Simulation summary

Calculations on C15 NbCo2 [Fd-3m] with PBEsol yield a volume of 12 Å³/atom. Experimentally, it has a volume of 12.95 Å³/atom (diffraction).